crystal, symmetry, case, theory, remark, top zone-centre optical mode [cm⁻¹], experiment
orthorhombic TiO2, Pbcn, with the lattice vectors of SnO2, GGA-PBEsol, without LO-TO splitting, 700, "unstrained TiO2 (P42/mnm): highest zone-centre phonon = 828 cm⁻¹ (300 K, polarised Raman)"
In3AsSb2, I-4m2, +2.25% biaxial strain in the (001) plane, PET-MAD-S 1.6 (machine-learned potential), without LO-TO splitting, 190, -
tetragonal In2AlAs2Sb, I-4m2, -, PET-MAD-S 1.6 (machine-learned potential), without LO-TO splitting, 338, -
low cristobalite (SiO2), -, uniaxially strained by +2% along [001], GGA-PBEsol, without LO-TO splitting, 1194, "unstrained SiO2 (P41212): highest zone-centre phonon = 1196 cm⁻¹ (powder, infrared spectroscopy)"